First-principles data

TiMo4 (C2/m), +2% biaxial strain in the (010) plane / SevenNet-l3i5 (machine-learned potential) / strain energy per atom: 7.661 meV atom⁻¹ / average in-plane normal stress (+ tensile, − compressive): 3.775 GPa
Ca2Au2GaSn3 (Cm), at 0.5 GPa / DFT-r2SCAN / a: 11.42 Å / b-axis length: 4.492 Å / c-axis length: 7.359 Å / calculated density: 7.990 g cm⁻³ / average distance from each atom to its closest neighbor: 2.842 Å / mean distance between the gold site and the 9 closest atoms: 3.020 Å
CaCu2Sn2 (P4/nmm) / DFT-HSE06 / calculated band gap: 0.0 eV
TiHf2VO8 (C222) / DFT-r2SCAN / formation energy per atom: -3.3 eV per atom
monoclinic C₂H₄N₄ (P2₁/c), at 1.5 GPa / N12 (remark: doubtful) / harmonic mean of the directional hole effective masses: 7.596 m_e
trigonal LuLaO₃ (P3m1) / DFT-PBEsol / static dielectric constant κ: 21 [measured: LuLaO3 (perovskite, Pnma): static permittivity = 22 (single crystal)]
tetragonal Zn₂BeMg₂Te₅ (I4̄m2), -2.4% uniaxial strain along [110] / PET-OMAD-S (machine-learned potential) / mean atomic volume: 29 Å³ per atom
tetragonal Pd₂USi₂ (I4/mmm), +2.4% biaxial strain in the (001) plane / DFT (LDA) (remark: doubtful: the result may have an error that comes from the set-up or the analysis) / highest spin magnetic moment among all atomic sites: 1.811 μ_B [measured: unstrained Pd2USi2 (I4/mmm): ordered moment = 1.96 μB (powder, for U, 4.2 K, neutron diffraction)]
tetragonal MnKF₃ (I4/mcm), -3% uniaxial strain along [001] / DFT-HSE06 (remark: not the ground state) / magnetization M: 1.0 μB/atom
rhombohedral BiAlRbH (R3m) / DFT-PBEsol / minimum optical phonon frequency ω_min at the Γ point (imaginary modes negative): 60.69 cm⁻¹
tetragonal Zn₂PdAgTi₈ (I4/mmm), +1% uniaxial strain along [001], other dimensions held / DFT-r2SCAN / density of states N(E) averaged over approximately EF ± 0.4 eV: 0.683 states/eV per atom / strain energy per atom: 0.761 meV atom⁻¹ / uniaxial stress (tension positive): 1.517 GPa
orthorhombic Ni₇PtCoFe₃ (Pmmm) / EAM (force field) / GH: 63.06 GPa / E_VRH: 168.1 GPa / Voigt-Reuss-Hill Poisson ratio ν_VRH: 0.333 / speed of sound (longitudinal, polycrystalline): 4.962 km s⁻¹ / transverse sound velocity vt of the polycrystalline aggregate: 2.484 km s⁻¹ / Debye temperature from elastic constants: 370.0 K
hexagonal Kr (P6₃/mmc) / SCAN / calculated direct gap Eg,dir: 8.019 eV [measured: Kr (solid, Fm-3m): band gap = 11.6 eV (single crystal)]
cubic SnO₂ (Fd3̄m) / DFT-r2SCAN / formation energy per atom: -1.6 eV per atom [measured: SnO2 (rutile, P42/mnm): formation enthalpy = -138.8 kcal/mol, or -2.006 eV/atom]
orthorhombic Cd₅ZnHg₆Se₄Te₈ (Fmm2), +3.6% shear strain between [100] and [010] / PET-OMAD-S+D3(BJ) (machine-learned potential) / strain energy per atom: 0.856 meV atom⁻¹ / shear stress: 0.251 GPa
L12 AgCu3 (Pm-3m), on the lattice of PdCu3 / OFR2 (remark: doubtful: the k-mesh, or the interpolation on it, may be too coarse) / density of states N(E) averaged over approximately EF ± 0.2 eV: 0.324 states/eV per atom / avg. Fermi velocity vF: 8.907 10⁵ m/s
orthorhombic SnCoCuS₄ (Imma) / DFT (LDA) (remark: doubtful: it includes the strain energy of another functional's geometry) / formation energy per atom: -0.5 eV per atom
cubic AlRuCrHf (F4̄3m), +0.8% biaxial strain in the (111) plane / DFT-r2SCAN / highest spin magnetic moment among all atomic sites: 3.218 μ_B / strain energy per atom: 2.273 meV atom⁻¹ / average in-plane normal stress (+ tensile, − compressive): 2.901 GPa
hexagonal CaAs (P6̄2m) / MACE-MPA-0 (machine-learned potential) / mean atomic volume: 26 Å³ per atom [measured: volume = 26.39 Å³/atom (diffraction)]
monoclinic HgCdBeSe₃ (Cm) / PET-MAD-S 1.6 (machine-learned potential) / GH: 22.83 GPa / E_VRH: 60.13 GPa / Voigt-Reuss-Hill Poisson ratio ν_VRH: 0.317 / speed of sound (longitudinal, polycrystalline): 3.675 km s⁻¹ / transverse sound velocity vt of the polycrystalline aggregate: 1.903 km s⁻¹ / Debye temperature from elastic constants: 218.2 K
tetragonal Ir₅MoSi₄ (P4/mmm) / DFT-r2SCAN / minimum optical phonon frequency ω_min at the Γ point (imaginary modes negative): -38.32 cm⁻¹
tetragonal RhRuHf₄ (P4/mmm) / DFT-r2SCAN (remark: doubtful) / c-axis length: 10.49 Å
hexagonal InHf₄C₂As (P6̄m2) / PET-OMat-S (machine-learned potential) / minimum optical phonon frequency ω_min at the Γ point (imaginary modes negative): 59.77 cm⁻¹
In2Ga2Al3Sb7 (R3m) / DFT-HSE06 / calculated direct gap Eg,dir: 0.569 eV
TaS2 (Fmm2) / r2SCAN+D3(BJ) / density of states N(E) averaged over approximately EF ± 0.2 eV: 0.753 states/eV per atom / avg. Fermi velocity vF: 2.682 10⁵ m/s
orthorhombic MgSrBaS₂I₂ (Cmmm) / DFT-PBEsol / energy per atom referenced to the I4mm atomic arrangement: -0.366 meV atom⁻¹
trigonal TaLaN₂O (P3₂21) / HSEsol / calculated band gap: 2.2 eV [measured: TaLaN2O (perovskite): optical gap = 2.0 eV (powder, from absorption onset wavelength, diffuse reflectance)]
tetragonal CuCo₄ (I4/m) / MACE-MPA-0 (machine-learned potential) / mean atomic volume: 11 Å³ per atom
rhombohedral MgBaC₂N₄ (R3̄m) / DFT (LDA) (remark: doubtful) / harmonic mean of the directional hole effective masses: 1.006 m_e
rhombohedral SnIn₂MnO₆ (R3) / DFT-r2SCAN / density of states N(E) averaged over approximately EF ± 0.2 eV: 0.124 states/eV per atom / electron spin polarization in an energy window around EF: 99.72 % / highest spin magnetic moment among all atomic sites: 4.527 μ_B
rhombohedral CuPd₃Mg₄ (R3̄m) / PET-OMat-S (machine-learned potential) / GH: 20.75 GPa / E_VRH: 57.63 GPa / elastic stiffness constant C11: 142.7 GPa / elastic stiffness constant C12: 66.56 GPa / elastic stiffness constant C13: 49.69 GPa / elastic stiffness constant C33: 160.1 GPa
SrBa3Au4 (P3m1) / PET-OMAD-S (machine-learned potential) / formation energy per atom: -0.5 eV per atom